Computed values

r2SCAN+U gives Mn(HF2)2 (Fddd) a volume of 9.3 Å³ per atom.
r2SCAN+rVV10 gives Rb3LaPm2S6 (C2/m) a volume of 29.2 Å³ per atom.
r2SCAN meta-GGA gives NiPdSn4 (P4/mmm) a volume of 21.4 Å³ per atom.
r2SCAN meta-GGA predicts that Rh6B3As (P21/m) has a volume of 12.2 Å³ per atom.
r2SCAN+U+rVV10 gives CrSbI6 (C2) a volume of 38.2 Å³ per atom.
r2SCAN meta-GGA predicts that Sc6ZrIn3 (P21/m) has a volume of 23.1 Å³ per atom.
r2SCAN meta-GGA gives ScCo6Ge4 (P-6m2) a volume of 12.9 Å³ per atom.
r2SCAN+rVV10 predicts that La3CoBi (Cmmm) has a volume of 29.1 Å³ per atom.
r2SCAN+rVV10 predicts that AgBi2Se3Cl (P21/m) has a volume of 25.4 Å³ per atom. In experiments on it, the volume is 25.25 Å³/atom (diffraction).
r2SCAN+rVV10 gives Ba2Sc2Si2O (I4/mmm) a volume of 24.3 Å³ per atom.
r2SCAN meta-GGA gives Y2CoGe6 (Amm2) a volume of 19.1 Å³ per atom.
r2SCAN+rVV10 gives CsNaAl2Br8 (R-3) a volume of 32.2 Å³ per atom.